Computed values

PBE+D3(BJ) run on Cu1 Se1 [Fm3̄m, no. 225] finished: average volume per atom = 16 Å3/atom [lab value: Cu1 Se1 (P63/mmc): volume = 19.31 Å³/atom (diffraction)]
LDA (VWN) run on Pt3 Se10 Zr2 [P3̄m1, no. 164] finished: electronic DOS in a window of about ±0.4 eV centered on the Fermi energy = 0.214 states/eV per atom
DFT (PBE) run on W2MoGe3Si3 [Cm], +1.5% biaxial strain in the (001) plane finished: maximum distance from Si to its first-shell neighbors = 2.803 angstrom, strain perpendicular to the (001) plane = -0.534 %
DFT (PBE) run on w-BN [P6₃mc, no. 186], (0001) plane strained biaxially by -0.75% (remark: without LO-TO splitting) finished: highest Γ-point phonon frequency = 1121 cm-1 [lab value: unstrained BN (hexagonal, P63/mmc): highest zone-centre phonon = 1370 cm⁻¹ (Lorentz oscillator parameters from literature infrared data)]
rVV10 run on Cu1 O2 Sn1 [P4mm, no. 99] finished: calculated bandgap energy = 0.0 eV
DFT (PBE) run on Ge3 Si4 Sn3 [Imm2, no. 44], (001) plane strained biaxially by -0.75% finished: maximum distance from Ge to its first-shell neighbors = 2.635 angstrom, strain perpendicular to the (001) plane = 0.636 %
DFT (PBE) run on Al4 N6 Sc1 Y1 [Cm, no. 8], (001) plane strained biaxially by -1.5% finished: average volume per atom = 10 Å3/atom
PW91 run on EuPd2Si2 [I4/mmm] finished: magnetic moment = 1.4 μB per atom
HSE06@PBE run on Cd1 Mg2 O4 Zn1 [P3m1, no. 156], (112̄0) plane strained biaxially by +2% finished: calculated smallest direct gap = 2.322 eV
r2SCAN meta-GGA run on Ir1 O4 Rh1 [Cmmm, no. 65], pressure: 12 GPa finished: average volume per atom = 10 Å3/atom
PET-MAD-S 1.6 (machine-learned potential) run on Hf1 O3 Sr1 [Imma, no. 74], (001) plane strained biaxially by -1.5% finished: strain energy per atom = 5.945 meV atom⁻¹, average in-plane normal stress (+ tensile, − compressive) = -4.748 GPa
DFT-LDA run on Ti2S3Te [P3m1], +2% biaxial strain in the (0001) plane, other dimensions held finished: electronic DOS in a window of about ±0.2 eV centered on the Fermi energy = 0.654 states/eV per atom
EAM (force field) run on Co2 Cu1 Ni1 [P6̄m2, no. 187] (remark: without LO-TO splitting) finished: highest Γ-point phonon frequency = 306 cm-1
r2SCAN meta-GGA run on TaN [P63/mmc], on the lattice of HfN finished: calculated bandgap energy = 0.0 eV [lab value: unstrained TaN (ε, hexagonal, P-62m): band gap = 0 eV (a metal, no gap)]
DFT (PBE) run on Ga1 O3 Sc1 [R3c, no. 161] finished: average volume per atom = 11 Å3/atom
MACE-MPA-0 (machine-learned potential) run on Al3 As2 P1 [I4̄m2, no. 119] finished: average volume per atom = 22 Å3/atom
HSE06 hybrid DFT run on CrPS4 [C2/m], spins ferromagnetic finished: magnetic moment = 0.5 μB per atom
PBE+D3(BJ) run on Pt1 S2 Se2 Ti1 [Pm, no. 6] finished: average of the 6 shortest interatomic distances from the Ti site = 2.494 angstrom
DFT (PBEsol) run on ZrTiCo2As2 [P-4m2] (remark: doubtful) finished: electron effective mass m* = 2.05 m0
r2SCAN meta-GGA run on Ba3 O9 Ti2 Zr1 [Cmmm, no. 65], ε_biax = -2.4% in the (001) plane, all other strains zero finished: calculated smallest direct gap = 2.661 eV
PBE+D3(BJ) run on S1 Se1 Ti1 [P3̄m1, no. 164], uniaxial strain ∥ [112̄0]: +1.6% finished: mean transverse normal strain = -0.303 %
r2SCAN meta-GGA run on NaTl-type LiAl (remark: without LO-TO splitting) finished: highest Γ-point phonon frequency = 364 cm-1
DFT (PBEsol) run on C1 Li1 [Immm, no. 71], (010) plane strained biaxially by +1% finished: electron effective mass m* = 0.58 m0
PET-OMAD-S (machine-learned potential) run on GaSc3O6 [R3], +2% biaxial strain in the (0001) plane finished: average volume per atom = 11 Å3/atom
r2SCAN+rVV10 run on C49 ZrSi₂ finished: electronic DOS in a window of about ±0.2 eV centered on the Fermi energy = 0.221 states/eV per atom
DFT (PBEsol) run on ilmenite NaBiO₃ finished: electron effective mass m* = 0.35 m0
DFT (PBEsol) run on Ag7In5 [Imm2] finished: a-axis lattice constant = 3.144 angstrom, b-axis lattice constant = 27.81 angstrom, lattice parameter c = 5.232 angstrom, ρ = 9.649 g cm⁻³, mean nearest-neighbour distance = 2.886 angstrom, shortest bond length from Ag to its first coordination sphere = 2.873 angstrom
DFT-LDA run on Bi1 O3 Sc1 [I4/mcm, no. 140] (remark: doubtful: it includes the strain energy of another functional's geometry) finished: enthalpy of formation = -2.6 eV per atom
PBE+D3(BJ) run on Mo4 S1 Se7 [Cm, no. 8], uniaxial strain ∥ [010]: -1.6% (remark: doubtful) finished: electron effective mass m* = 0.52 m0
DFT (PBE) run on Cl1 Ni2 P1 [P4̄m2, no. 115], (110) plane strained biaxially by -0.8% finished: a-axis lattice constant = 3.118 angstrom, lattice parameter c = 6.536 angstrom, ρ = 4.804 g cm⁻³, mean nearest-neighbour distance = 2.211 angstrom, shortest bond length from P to its first coordination sphere = 2.161 angstrom, maximum distance from P to its first-shell neighbors = 2.161 angstrom
PET-OMat-S (machine-learned potential) run on As1 Ga1 In7 Sb7 [R3m, no. 160] (remark: without LO-TO splitting) finished: highest Γ-point phonon frequency = 194 cm-1
DFT (PBEsol) run on Al4 Tb1 Y1 [P6/mmm, no. 191] finished: magnetic moment = 1.0 μB per atom